Within GGA-PBEsol, VCo2Si3 (space group R3m) (uniaxial strain ∥ [0001]: +1%) is found to have a computed band gap of 0.00 eV.
Co3AlCu2 (space group Amm2) was studied in HSE06 hybrid DFT, where its computed band gap equals 0.00 eV.
HfNb3Co8Ru4 (space group Pm-3m) was studied in HSE06 hybrid DFT, where its computed band gap equals 0.00 eV.
Li4H16Sb3PC4O12 (space group P1) was studied in HISS, where its computed band gap equals 6.03 eV.
Within HSE06 hybrid DFT, Y2Zn2Pb (space group P4/mbm) is found to have a computed band gap of 0.00 eV.
Within PBE0, C2H6Cl5SeTa (space group Cmc2_1) (+2.25% [001]/[100] shear strain) (remark: doubtful: the cell may not be fully relaxed) is found to have a computed band gap of 3.98 eV.
In6GaAs7 (space group R3) (using the In6GaP7 cell parameters) was studied in r²SCAN0, where its computed band gap equals 2.04 eV.
Within HISS, ZrTeFI (space group R3m) is found to have a computed band gap of 1.68 eV.
Rb2PdNiH6 (space group P-3m1) (on the lattice of K2PdNiH6) was studied in BLYP, where its computed band gap equals 0.18 eV.
calcium chromate (space group Imma) was studied in LAK, where its computed band gap equals 2.79 eV.
beta-Ge3N4 (space group P63/m) (+3.6% shear strain between [1-100] and [11-20]) was studied in GGA-PBEsol, where its computed band gap equals 1.95 eV.
Within HSE06 hybrid DFT, Rh7Li (space group Fm-3m) is found to have a computed band gap of 0.00 eV.
ThBi (space group Imma) was studied in r²SCAN-L, where its computed band gap equals 0.00 eV.
Within HSE06 hybrid DFT, BaSnO3 (space group R-3) (at 20 GPa) is found to have a computed band gap of 4.92 eV. As measured, BaSnO3 (cubic perovskite, Pm-3m) has a band gap of 2.99 eV (single crystal, 298 K, indirect, melt-grown, undoped, optical absorption).
Within HSE06 hybrid DFT, Co5AgCu (space group I4mm) is found to have a computed band gap of 0.00 eV.
Within rev-vdW-DF2, Ta2Sn3SSe9 (space group P3m1) is found to have a computed band gap of 0.00 eV.
SnTiBr6 (space group Fm-3m) was studied in HSE06 hybrid DFT, where its computed band gap equals 2.22 eV.
Within r2SCAN meta-GGA, B2 barium selenide is found to have a computed band gap of 1.67 eV. As measured, BaSe (Fm-3m) has a band gap of 3.58 eV.
C14H18Br2N2Pd (space group P-1) was studied in B1WC, where its computed band gap equals 3.59 eV.
Within AM05, HfWMn4 (space group F-43m) is found to have a computed band gap of 0.00 eV.
Cd6Zn2Se5Te3 (space group P3m1) was studied in r²SCAN0, where its computed band gap equals 1.80 eV.
Within HSE06 hybrid DFT, ordered Pb2CdO2Br0.5Cl1.5 (space group P1) ((010) in-plane biaxial strain of +1.5%, no out-of-plane cell relaxation) is found to have a computed band gap of 3.29 eV.
Within HSE06+D3, carbon dioxide (space group Pbcn) (-2.25% biaxial strain parallel to (100)) is found to have a computed band gap of 8.37 eV.
TaWNiAl5 (space group Pmm2) was studied in GGA-PBEsol, where its computed band gap equals 0.00 eV.